We ran MACE-MPA-0 (machine-learned potential) on Ga3NPSb [P3m1] and found that its bulk elastic modulus is 58 GPa. When BaS2 [Immm] is calculated with OFR2, the volume per atom is 29.4 Å³ per atom. As measured, BaS2 (C2/c) has a volume of 29.04 Å³/atom (diffraction). We ran GGA-PBEsol on MgCd4S2Se3 [R3m] and found that its volume per atom is 26.3 Å³ per atom. We ran SevenNet-0 (machine-learned potential) on Pt2Zn2Ga [P-3m1] and found that its bulk elastic modulus is 121 GPa. We ran GGA-PBEsol on Ti2Pt2Ag2InAl [P-4m2] and found that its minimum optical phonon frequency ω_min at the Γ point (imaginary modes negative) is 55.60 cm⁻¹. When Nb [Fddd] is calculated with GAM, the minimum optical phonon frequency ω_min at the Γ point (imaginary modes negative) is 40.02 cm⁻¹. When BeZnTe2 [P-4m2] is calculated with MS0, the volume per atom is 25.2 Å³ per atom. When Mn3Ga2Al [Cmmm] (+1.5% shear deformation between [010] and [001]) is calculated with GGA-PBEsol, the minimum optical phonon frequency ω_min at the Γ point (imaginary modes negative) is 161.3 cm⁻¹. We ran GGA-PBEsol on BaAgAl2Si [Imm2] and found that its minimum optical phonon frequency ω_min at the Γ point (imaginary modes negative) is 70.74 cm⁻¹, its electron-phonon interaction constant lambda is 0.263 and its electron MFP at room temperature is 11.97 nm. We ran HSE12 on Ca3PbF8 [Pm-3m] (remark: doubtful: it includes the strain energy of another functional's geometry) and found that its alloy formation enthalpy from the Fm-3m parent compounds CaF2 and PbF2 is 19.02 meV/atom. When K3As [P63/mmc] is calculated with PET-OMAD-S (machine-learned potential), the C44 is 5.09 GPa, the isotropic Poisson ratio (VRH) is 0.289, the polycrystalline longitudinal sound velocity is 3.179 km/s, the transverse wave speed cT in a polycrystalline solid is 1.730 km/s and the Debye temperature derived from elastic moduli is 173.3 K. We ran BEEF-vdW on ZnHg3S4 [R3m] and found that its C44 is 13.66 GPa, its isotropic Poisson ratio (VRH) is 0.357, its polycrystalline longitudinal sound velocity is 3.288 km/s, its transverse wave speed cT in a polycrystalline solid is 1.550 km/s and its Debye temperature derived from elastic moduli is 175.5 K. When NiAu4Li [P4/mmm] is calculated with SevenNet-l3i5 (machine-learned potential), the C44 is 18.60 GPa, the isotropic Poisson ratio (VRH) is 0.427, the polycrystalline longitudinal sound velocity is 2.951 km/s, the transverse wave speed cT in a polycrystalline solid is 1.053 km/s and the Debye temperature derived from elastic moduli is 140.6 K. We ran r²SCAN on ZnS [P6_3mc] and found that its calculated VBM–CBM gap is 2.71 eV. In the lab, ZnS (β, F-43m) shows a band gap of 3.6 eV (0 K). When KZn2AlS4 [I-42m] is calculated with optB88-vdW (remark: doubtful: it includes the strain energy of another functional's geometry), the E_form is -1.10 eV per atom. When LaPdGe2Si [I4mm] (biaxially strained by +1% in the (100) plane) is calculated with HISS, the average DOS within approximately ±0.2 eV of the Fermi level is 0.202 states/eV per atom and the mean in-plane stress (negative in compression) is 1.783 GPa. When KCs2F3 [I4/mmm] is calculated with MS1, the calculated lowest direct band-gap energy E_dir is 3.395 eV. When MgIn8 [I4/mmm] is calculated with PET-OMat-S (machine-learned potential) (remark: without LO-TO splitting), the highest phonon wavenumber at q = 0 (without LO–TO splitting) is 128 cm⁻¹. When Au3BiS4 [I-42m] is calculated with MS1, the average DOS within approximately ±0.2 eV of the Fermi level is 0.618 states/eV per atom. When Hf5ZrO6 [P-6] is calculated with r²SCAN, the minimum optical phonon frequency ω_min at the Γ point (imaginary modes negative) is 129.9 cm⁻¹. When Mo2W7 [P-3m1] is calculated with MACE-MPA-0 (machine-learned potential), the C44 is 154.7 GPa, the isotropic Poisson ratio (VRH) is 0.320, the polycrystalline longitudinal sound velocity is 5.646 km/s, the transverse wave speed cT in a polycrystalline solid is 2.902 km/s and the Debye temperature derived from elastic moduli is 384.4 K. When Ti4B3C [Cm] is calculated with SevenNet-l3i5 (machine-learned potential), the bulk elastic modulus is 215 GPa. When SrCu2In2 [I4/mmm] is calculated with BEEF-vdW, the volume per atom is 23.6 Å³ per atom. We ran PET-OMat-S (machine-learned potential) on LiScAuGa [F-43m] and found that its polycrystalline longitudinal sound velocity is 4.319 km/s, its transverse wave speed cT in a polycrystalline solid is 2.356 km/s and its Debye temperature derived from elastic moduli is 306.6 K. When AgInS2 [R-3m] is calculated with GGA-PBEsol, the E_form is -0.39 eV per atom. When TiSi4C5 [I-4m2] is calculated with PET-OMAD-S (machine-learned potential), the shear modulus (VRH average) is 97.09 GPa, the isotropic Young's modulus in the Voigt–Reuss–Hill (VRH) scheme is 250.7 GPa, the C11 is 423.1 GPa, the C12 is 40.90 GPa, the C13 is 134.2 GPa and the C33 is 336.7 GPa. When Sc3PTe2 [I4/mmm] is calculated with HSE, the C33 is 71.69 GPa, the C44 is 33.33 GPa, the isotropic Poisson ratio (VRH) is 0.243, the polycrystalline longitudinal sound velocity is 4.838 km/s, the transverse wave speed cT in a polycrystalline solid is 2.817 km/s and the Debye temperature derived from elastic moduli is 326.5 K. We ran r²SCAN on Ba2LaTaO6 [R-3] (+2.4% biaxial strain in the (10-10) plane) and found that its minimum optical phonon frequency ω_min at the Γ point (imaginary modes negative) is 56.26 cm⁻¹. When gamma-Ge3N4 [Fd-3m] (+2% uniaxial strain along [001]) is calculated with Hartree-Fock, the volume per atom is 9.7 Å³ per atom. We ran r2SCAN+SOC on K4Cu3Ag [Pmm2] and found that its average DOS within approximately ±0.4 eV of the Fermi level is 0.362 states/eV per atom. We ran GGA-PBEsol on Rb2PdF3Cl [Amm2] (+2.25% shear deformation between [001] and [010]) and found that its calculated VBM–CBM gap is 1.63 eV. We ran vdW-DF3-opt1 on Cs3NaMoWO8 [P3m1] (+1% (0001) biaxial strain, out-of-plane dimension fixed) and found that its strain energy per atom is 0.450 meV/atom and its mean in-plane stress (negative in compression) is 0.689 GPa.